Computed values

| crystal | symmetry | system | measured | method | remark | result |
|---|---|---|---|---|---|---|
| Hf2NiAl3 | R-3m, #166 | - | - | r2SCAN | - | net moment 0.00 μB/atom |
| CdSnAsP(001) | I212121, #24 | - | - | HSE06, as a correction to r2SCAN+rVV10 | about 0.5 eV less on a face of like energy | ionisation energy by HSE06 5.30 eV; electron affinity by HSE06 at the most stable face 4.39 eV |
| LiTaO3 | Pnma, #62 | - | LiTaO3 (rhombohedral, R3c): formation enthalpy = -1416 kJ/mol (powder, 298 K, oxide melt solution calorimetry with thermochemical cycle) | r2SCAN | - | energy of formation -2.83 eV/atom |
| beta-SnSe | Cmcm, #63 | - | SnSe (Fm-3m): volume = 27.27 Å³/atom (diffraction) | optB86b-vdW | - | volume 26.6 Å³/atom |
| ZnSn(BO3)2 | R-3, #148 | - | - | HSE06 | - | computed least direct gap 5.63 eV; computed band gap with spin-orbit coupling 5.22 eV |
| InSbSe3 | Pnma, #62 | Mn-on-In substitution (Mn(In)) | - | the study of a defect in HSE06 (with r2SCAN's lattice and size correction) | - | defect's donor level by HSE06, below the conduction-band bottom 1.37 eV; defect's acceptor level by HSE06, above the valence-band top 0.70 eV; defect's deepest level by HSE06, from the nearer band edge 0.70 eV |
| La17TmBi6O36 | P1, #1 | - | - | r2SCANh | - | density 6.76 g/cm³; energy above competing phases 71 meV/atom |
| Hf2CN | R-3m, #166 | - | - | r2SCAN+rVV10 | - | bulk modulus 269 GPa |
| CuC4H4O4·H2O | Pmn21, #31 | - | - | r2SCAN+U+rVV10 | the magnetic order is undecided | net moment 0.06 μB/atom |
| TiNb3N4 | Pm-3m, #221 | - | - | r2SCAN | - | net moment 0.00 μB/atom |
| ThFeCo4Si3 | P63/m | - | - | r2SCAN | - | volume 13.3 Å³/atom |
| Dy2Zr2O7 pyrochlore | - | - | Dy2Zr2O7 (fluorite, Fm-3m): density = 7.273 g/cm³ (ceramic, theoretical density) | r2SCAN | - | density 7.15 g/cm³; energy above competing phases 54 meV/atom |
| TlAsO2 | Cc, #9 | - | - | HSE06 | - | computed least direct gap 3.37 eV |
| baddeleyite-type TaON | - | - | - | r2SCAN+rVV10 | - | density 11.02 g/cm³; energy above competing phases -81 meV/atom; cohesive energy 7.57 eV/atom |
| Pd8Pt7OsF48 | R-3, #148 | - | - | r2SCAN0 | - | volume 13.1 Å³/atom |
| bornhardtite (Co3Se4) | - | - | - | r2SCAN | the magnetic order is undecided | largest atomic moment 2.04 μB; magnetisation 0.00 T |
| Cu2BeGeS4 | I-42m, #121 | - | - | r2SCAN | - | computed least direct gap 0.76 eV |
| Sc3Co7B2 | R-3m, #166 | - | - | r2SCAN | - | volume 12.0 Å³/atom |
| Fe5CoGa6 | P2/m, #10 | double counting: fixed, kelvin: 600 | - | r2SCAN+DMFT at 600 K with a fixed double counting | - | magnetic ions' share of the states at the poorer edge of the gap by DMFT, taken as 0 if there is no gap or a wide band sets it 0.00 % |
| Au2CdSn(001) | P21/m, #11 | - | - | r2SCAN | perhaps lowered by a distortion | surface energy 0.62 J/m2 |
| ZrInAl(116) | I41/amd, #141 | - | - | r2SCAN | on (116), N next to Zr, H to Al and Zr | barrier to splitting gaseous NH3 in r2SCAN 0.03 eV; barrier to splitting adsorbed NH3 in r2SCAN 1.17 eV; transition-state energy for splitting NH3 in r2SCAN 0.031 eV; energy of NH3's fragments side by side in r2SCAN -1.35 eV |
| CuPtPS2 | Cmc21 | - | - | r2SCAN with spin-orbit coupling | - | spin splitting at the valence edge in r2SCAN 0.000 meV; linear coefficient of the valence edge's spin splitting in r2SCAN 0.14 eV Å; share of Rashba's pattern in the valence edge's spins in r2SCAN 84 %; share of the valence edge's spins on one axis in r2SCAN 87 %; overall share of the valence edge's spins on one axis in r2SCAN 87 % |
| Pr2Sn2O7 | Fd-3m | (110) surface | - | the study of adsorption in HSE06 (starting from r2SCAN's structures) | - | adsorption energy of H by HSE06 -1.40 eV |
| Pu2C3-type Y2C3 | - | - | - | r2SCAN | - | energy of formation -0.39 eV/atom |
| PrAu9Zn3 | C2/m, #12 | - | - | r2SCAN | - | shear modulus 21 GPa; Young's modulus 59 GPa |
| Ba7MgSn12O32 | Cm, #8 | spin polarisation off | - | r2SCANh | - | density 5.79 g/cm³ |
| Sm3Hg5In | P63/mcm, #193 | - | - | r2SCAN | - | density 11.52 g/cm³; energy above competing phases 4 meV/atom; states at Fermi level 0.51 per eV per atom |
| Be7Cd8SnSi16As32 | I-4, #82 | - | - | r2SCANh | - | energy of formation -0.18 eV/atom |
| MgHf2O5 | Cmcm | - | - | r2SCAN | - | volume 13.2 Å³/atom |
| Ag2InBSe4 | I-4, #82 | neutral Ag-site vacancy (V(Ag)), μ_Ag at the Ag-rich limit | - | r2SCAN+rVV10 | - | defect formation energy 0.38 eV |
| Ti5Te8(010) | C2/m, #12 | - | - | r2SCAN | - | surface energy 0.39 J/m2 |
| NiPd3S4(101) | P42/m, #84 | sites: 1 | - | the study of adsorption in the RPA (on RPBE's orbitals and r2SCAN's structures) | - | adsorption energy of C in the RPA 2.95 eV |